Calculated properties

We ran SevenNet-l3i5 (machine-learned potential) on AuFeGa<sub>2</sub> in P4/mmm and found that its elastic constant C11 is 159.2 GPa, its elastic constant C12 is 109.3 GPa, its elastic constant C13 is 110.2 GPa, its elastic constant C33 is 139.1 GPa and its elastic constant C44 is -34.79 GPa.

When BiNbO<sub>6</sub>Pb<sub>2</sub> in Amm2 is calculated with HSE06@PBE, the calculated band gap is 2.81 eV.

When MoN<sub>3</sub>NbTi in Amm2 (-0.8% equibiaxial strain in (001)) is calculated with PET-OMat-S (machine-learned potential), the energy relative to the unstrained cell is 3.091 meV/atom and the mean in-plane stress, positive in tension is -5.968 GPa.

When Al<sub>2</sub>As<sub>5</sub>Ga<sub>4</sub>Sb in P3m1 is calculated with PBE0, the calculated band gap is 1.23 eV.

When MoN<sub>2</sub>Ti in P-6m2 (lattice parameters set to ZrMoN<sub>2</sub> values) is calculated with RPBE, the density of states within about 0.2 eV of the Fermi level is 0.672 states/eV per atom and the mean Fermi velocity is 1.968 10⁵ m/s.

When ReSSe in P63mc (at 4 GPa) is calculated with rev-vdW-DF2, the change in volume is -6.381 %.

We ran GGA-PBEsol on SbFeO3 in R3c and found that its lattice constant a is 5.541 Å, its lattice constant c is 13.73 Å, its density is 6.158 g/cm³ and its mean distance to the nearest neighbour is 1.958 Å.

We ran r²SCAN on rock-salt PbSe and found that its volume is 29.4 Å³/atom. In the lab, it shows a volume of 28.45 Å³/atom (120 K, diffraction).

We ran GGA-PBE on Co<sub>6</sub>Ru in Cmcm and found that its density of states within about 0.4 eV of the Fermi level is 1.415 states/eV per atom, its spin polarisation near the Fermi level is -27.42 % and its largest spin moment on one atom is 1.675 μB.

When a 2D sheet of GaS is calculated with CHGNet 0.3.0 (machine-learned potential) (remark: without LO-TO splitting), the highest zone-center phonon is 260 cm-1.

When Heusler CuNi<sub>2</sub>Sb is calculated with r²SCAN (remark: doubtful: it includes the strain energy of another functional's geometry), the formation energy is -0.07 eV/atom.

When C<sub>2</sub>VW in Pmm2 (-0.75% equibiaxial strain in (100)) is calculated with GGA-PBE, the lattice constant a is 2.786 Å, the lattice constant b is 2.859 Å, the lattice constant c is 4.943 Å, the density is 10.91 g/cm³, the mean distance to the nearest neighbour is 2.149 Å and the shortest distance from W to its first shell of neighbours is 2.169 Å.

When GdPt<sub>2</sub>Sn<sub>2</sub>Y in R3m (lattice parameters set to GdYPt<sub>2</sub>Bi<sub>2</sub> values) is calculated with HSE, the magnetic moment is 1.31 μB/atom.

When B<sub>3</sub>Ga<sub>3</sub>N<sub>5</sub>P in P-6m2 is calculated with rev-vdW-DF2, the formation energy is 0.09 eV/atom.

We ran PET-OMAD-S (machine-learned potential) on NZr in P6<sub>3</sub>/mmc and found that its elastic constant C44 is 88.30 GPa, its Poisson's ratio (Hill average) is 0.283, its longitudinal speed of sound in a polycrystal is 7.252 km/s, its transverse speed of sound in a polycrystal is 3.990 km/s and its elastic Debye temperature is 574.3 K. Experimentally, NZr (Fm-3m) has a Poisson's ratio of 0.25 and a Debye temperature of 515 K (calorimetric, heat capacity).

We ran GGA-PBE on O<sub>6</sub>Sr<sub>2</sub>TiV in P4/mmm (remark: doubtful: it includes the strain energy of another functional's geometry) and found that its formation energy is -2.93 eV/atom.

When CuGaS<sub>2</sub> in P4/mmm (+1% uniaxial deformation along [001]) is calculated with CHGNet 0.3.0 (machine-learned potential), the energy relative to the unstrained cell is 0.845 meV/atom and the uniaxial stress, positive in tension is 1.585 GPa.

When HgS<sub>3</sub>Zn<sub>2</sub> in P3m1 is calculated with GGA-PBEsol, the formation energy is -0.59 eV/atom.

When a 2D sheet of S<sub>4</sub>SnTi (under an in-plane biaxial strain of +2%) is calculated with SCAN, the calculated band gap is 0.44 eV.

We ran r²SCAN on ZrMoN2 in P-3m1 and found that its density of states within about 0.2 eV of the Fermi level is 0.293 states/eV per atom.

When AgCeSn in P6<sub>3</sub>mc is calculated with GGA-PBEsol, the volume is 24.1 Å³/atom.

When WO3 in Cmcm is calculated with PBE+D3(BJ) (remark: doubtful), the electron effective mass is 0.29 m_e. As measured, WO3 (P21/c) has an electron mass of 0.9 m_e (298 K, approximate value).

We ran GGA-PBE on CdGeIn<sub>2</sub>O<sub>6</sub> in P-6m2 and found that its volume is 13.7 Å³/atom.

We ran WC on AlGa<sub>3</sub>N<sub>3</sub>Sb in Pmm2 and found that its density of states within about 0.2 eV of the Fermi level is 0.167 states/eV per atom.

When TaVO5 in P21/m is calculated with SCAN, the calculated band gap is 1.81 eV.

We ran rev-vdW-DF2 on CrSbI in P-6m2 and found that its magnetic moment is 1.03 μB/atom.

We ran r²SCAN+rVV10 on Al<sub>2</sub>AsB<sub>2</sub>N<sub>3</sub> in Pmm2 and found that its volume is 13.9 Å³/atom.

We ran WC on Ba2ZrRuO6 in Fm-3m (remark: doubtful: it includes the strain energy of another functional's geometry) and found that its formation energy is -2.86 eV/atom.

We ran GGA-PBEsol on Hf<sub>3</sub>O<sub>8</sub>Zr in Pmm2 and found that its volume is 20.5 Å³/atom.

We ran GGA-PBEsol on a 2D sheet of MoSe<sub>4</sub>Sn (lattice parameters set to VSnSe<sub>4</sub> values) and found that its mean distance to the nearest neighbour is 2.545 Å, its height between the outermost atoms is 3.186 Å and its mean distance from the Mo site to its 6 nearest neighbours is 2.531 Å.

We ran TPSS on GeSi in Pmma and found that its calculated band gap is 0.37 eV. Measurements on Si0.5Ge0.5 (alloy, amorphous) find an optical gap of 1.45 eV (film, hydrogenated a-Si,Ge:H, about 50 at.% Ge, glow discharge, Tauc plot).

When F<sub>6</sub>HfMn in Fm-3m is calculated with GGA-PBEsol (remark: doubtful: it includes the strain energy of another functional's geometry), the formation energy is -3.17 eV/atom.